cubic lanthanum(III) oxide by rev-vdW-DF2 → unit cell dimension a 11.352 angstrom [expt.: a = 11.327 Å (cubic)]
lithium metagermanate (Cmc2₁, #36) by HSEsol → unit cell dimension a 9.540 angstrom, length of lattice vector b 5.417 angstrom, lattice constant c 4.806 angstrom [expt.: a = 9.634, b = 5.481, c = 4.843 Å (diffraction, on the paper's own axes)]
Sr₂Si₅N₈ (Pmn2₁, #31), using the r²SCAN-relaxed structure by HSE06 hybrid DFT → calculated Eg 4.5 eV [expt.: optical gap 4.4 eV (approximate, reflection spectrum)]
CeRhIn₅ (P4/mmm, #123) by RPBE → unit cell dimension a 4.766 angstrom, lattice constant c 7.659 angstrom [expt.: a = 4.652, c = 7.544 Å (single crystal, single-crystal X-ray diffraction)]
FeB-type HfSi (Pnma) by MS2 → E_form -0.7 eV/atom [expt.: formation enthalpy -142 kJ/mol, or -0.737 eV/atom (298 K)]
K₂Au₂SnS₄ (P1̄, #2) by r²SCAN, corrected for spin-orbit coupling → E_form -0.8 eV/atom
BaFeF₄ (Cmc2₁, #36) by revPBE → electronic part of the relative permittivity (εel) 2.62
LuPd3 (Pm-3m) by MS2 → E_form -0.9 eV/atom
rock-salt barium monoxide by RPBE → electronic part of the relative permittivity (εel) 4.11 [expt.: electronic permittivity 3.8 (rock-salt)]
Zr2Co (I4/mcm) by B3LYP → Zr spin magnetic moment ms 0.00 Bohr magnetons, Co spin magnetic moment ms 1.45 Bohr magnetons
rock-salt SrS (Fm-3m), on the r2SCAN+rVV10 structure by r2SCAN meta-GGA → electronic part of the relative permittivity (εel) 4.29 [expt.: electronic permittivity 4.4 (rock-salt)]
NaBO2 (R-3c) by vdW-DF-cx → unit cell dimension a 11.989 angstrom, lattice constant c 6.374 angstrom [expt.: a = 11.94, c = 6.49 Å]
Bi₂Ge₃O₉ (P6₃/m, #176) by vdW-DF2 → G_iso 28.2 GPa, isotropic modulus of elasticity E 70.0 GPa, isotropic Poisson's ratio 0.241, C11 91.2 GPa, C12 20.2 GPa, C13 29.3 GPa
CsGeB₃O₇ (Pna2₁, #33) by AM05 → volume per atom 14 Å3/atom [expt.: volume 13.69 Å³/atom (293 K, diffraction)]
beta-nickel monosulfide by DFT (PBE) → volume per atom 14 Å3/atom [expt.: volume 14.02 Å³/atom (diffraction)]
Mn₁₅Si₂₆ (I4̄2d, #122) by r²SCAN+D3 → E_form -0.3 eV/atom
AlB2-type tantalum diboride (P6/mmm, #191) by r²SCANh → unit cell dimension a 3.092 angstrom, lattice constant c 3.284 angstrom [expt.: a = 3.088 Å (AlB2 type, X-ray diffraction)]
Sr₂Bi₂O₅ (Pnma, #62) by BEEF-vdW → E_form -2.0 eV/atom
yttrium hypocarbide electride by vdW-DF-cx → volume per atom 23 Å3/atom [expt.: volume 22.71 Å³/atom (diffraction)]
rock-salt thorium monosulphide by r²SCAN+rVV10 → energy of cohesion 6.79 eV/atom [expt.: cohesive energy 6.55 eV per atom (heat of atomization)]
Ga4SnSe7 (Pc) by vdW-DF3-opt2 → unit cell dimension a 7.627 angstrom, length of lattice vector b 6.696 angstrom, lattice constant c 13.096 angstrom, ∠(a, c) 107.11 ° [expt.: a = 7.577, b = 6.666, c = 13.023 Å (293 K, X-ray diffraction, on the paper's own axes)]
copper iron diselenide (P4̄2m, #111) by vdW-DF-cx → Fe spin magnetic moment ms 2.63 Bohr magnetons
Ce₃Ga₃Ge₂O₁₀S₃ (P6̄2c, #190) by DFT (PBEsol) → net magnetization 0.1 μB per atom
TmZn (Pm-3m) by r2SCAN meta-GGA → unit cell dimension a 3.489 angstrom [expt.: a = 3.516 Å (CsCl type, 298 K)]
aluminum triiodide (P2₁/c, #14) by HSEsol → unit cell dimension a 9.686 angstrom, length of lattice vector b 6.192 angstrom, lattice constant c 11.999 angstrom, ∠(a, c) 107.90 °
paraelectric antimony sulfide iodide (Pnma, #62), geometry: r2SCAN-rVV10 by HSE06 with spin-orbit coupling → calculated min. direct gap 2.16 eV [expt.: smallest direct gap 1.88 eV (paraelectric, along c, 298 K, E parallel to c, absorption edge)]
FeGe2 (I4/mcm) by vdW-DF2 → E_form 0.2 eV/atom
α-FeP4 (P21/c) by LAK → volume per atom 15 Å3/atom [expt.: FeP4 (C2221): volume 14.13 Å³/atom (diffraction)]
chloropyromorphite (lead chloride phosphate) by r²SCAN+D4 → E_form -2.1 eV/atom
3C-carborundum by rVV10 → vL 12.1 km/s, transverse elastic wave velocity 7.76 km/s, T_Debye 1145 K [expt.: longitudinal speed of sound 11.2 km/s (cubic), Debye temperature 1200 K (3C, quoted as acoustic-phonon Debye temperature, approximate); SiC (phase not stated): transverse speed of sound 7600 m/s (ceramic, 1.8% porosity)]
hexagonal close-packed yttrium by rVV10 → Y spin magnetic moment ms 0.00 Bohr magnetons
Ba₅Ta₄O₁₅ (P3̄m1, #164) by DFT (PBEsol) → electronic part of the relative permittivity (εel) 4.85